Computed values

According to DFT (PBEsol), La2TaSbO8 in #8 ((010) in-plane biaxial strain of +1%) has an a-axis lattice constant of 14.79 Å, a lattice constant b of 3.939 Å, a unit-cell parameter c of 5.650 Å, a volumetric mass density of 7.151 g/cm^3, a ⟨d_NN⟩ of 2.033 Å and a shortest O–neighbor distance in the first coordination shell of 1.897 Å.

At the r2SCAN meta-GGA level, InGaPAs in R3m (+1.5% biaxial strain in the (0001) plane) shows an elastic strain energy of 4.864 meV atom⁻¹ and an average in-plane normal stress (+ tensile, − compressive) of 2.123 GPa.

According to DFT-LDA, a two-dimensional (2D) nanosheet of hafnium tin sulfide (HfSnS4) has an ionization energy of 6.7 eV.

According to DFT (PBEsol), polar orthorhombic zirconium dioxide has an atomic volume of 11 Å³/atom. Experimentally, it has a volume of 11.28 Å³/atom (diffraction).

According to DFT-LDA, gamma-germanium nitride in #227 has an atomic volume of 10 Å³/atom.

At the PET-OMat-S (machine-learned potential) level, intermetallic CuCo4Ni3 in #115 shows a lowest q = 0 optical phonon frequency ν_opt (minus sign if imaginary) of 147.3 cm-1.

At the r2SCAN+rVV10 level, a sheet of NiPS4 shows a work function φ of 5.2 eV.

According to r2SCAN meta-GGA, ordered InP0.8As0.2 in #119 ((001) in-plane biaxial strain of +0.75%) has a direction-averaged hole mass m_h (harmonic mean) of 0.141 m₀, an elastic strain energy of 0.756 meV atom⁻¹ and an average in-plane normal stress (+ tensile, − compressive) of 0.658 GPa.

According to revPBE, Na2SiO3 in Cmc21 (-1.2% biaxial strain in the (010) plane) has a theoretical minimum vertical band gap of 4.602 eV.

According to TPSS, LuH3O3 in P63 (remark: doubtful: the cell may not be fully relaxed) has an atomic volume of 8 Å³/atom.

According to DFT (PBEsol), potassium hexafluoroantimonate in #132 (external pressure of 2.5 GPa) has an effective mass of electrons of 0.91 m₀.

According to DFT (PBE), Bi5Sb3S12 in #6 has an effective mass of electrons of 0.39 m₀.